{"compound": "rhombohedral KB2NbO6", "space_group": "R-3", "method": "DFT (LDA)", "calculated band gap [eV]": 2.50}
{"compound": "Ba2BiSbO6", "space_group": "R-3", "system": "+1% biaxial strain in the (0001) plane", "lab value": "unstrained Ba2BiSbO6 (R-3): volume = 15.66 Å³/atom (diffraction)", "method": "PET-OMAD-S (machine-learned potential)", "volume [Å³ per atom]": 15.8}
{"compound": "rhombohedral yttrium silicide Y2Si", "space_group": "R-3m", "method": "DFT (LDA)", "calculated band gap [eV]": 0.00}
{"compound": "Au2MnGeSe4", "space_group": "I-42m", "method": "PBEsol+DMFT", "largest lasting moment of a d shell in the paramagnet [μB]": 4.467, "largest instantaneous moment of a d shell [μB]": 4.512}
{"compound": "TiZrZn2", "space_group": "P4/mmm", "method": "DFT-PBEsol", "calculated band gap [eV]": 0.00}
{"compound": "tetragonal Rh2AgGa3 intermetallic", "space_group": "P4/mmm", "method": "hybrid DFT (HSE06)", "remark": "doubtful: it relaxed to a cell whose proportions differ from the given one's by over 8%; without LO-TO splitting", "top optical phonon [cm⁻¹]": 227}
{"compound": "tetragonal TiPtAg intermetallic", "space_group": "P4/nmm", "method": "hybrid DFT (HSE06)", "volume [Å³ per atom]": 16.3}
{"compound": "rhombohedral Ba2BiTaO6", "lab value": "Ba2BiTaO6 (R-3): band gap = 3.2 eV (film, 40 nm, optical absorption)", "method": "hybrid DFT (HSE06)", "calculated band gap [eV]": 3.61}